compound	space group	system	method	V/N [A^3/atom]	measured
cubic LaMg₂Hg	Fm-3m	-	DFT (r2SCAN)	24.1	-
Ba2MnSiO6	P21/m	-	r2SCAN+U	14.4	-
tetragonal BeCrO₄	I-4	-	r2SCAN+U	14.8	-
Mg2Rh5GeB2	P4/mbm	-	DFT-PBE	12.9	volume 12.61 Å³/atom (diffraction)
orthorhombic SrPd₅Sb₃	Cmcm	without spin polarization	DFT (r2SCAN)	21.3	-
hexagonal YNi₃Si₂	P6/mmm	-	DFT-PBE	14.1	-
LiVO2	I41/a	-	hybrid DFT (HSE06)	8.9	-
rhombohedral LiFeSe₂	R3m	-	r2SCAN+rVV10	22.0	-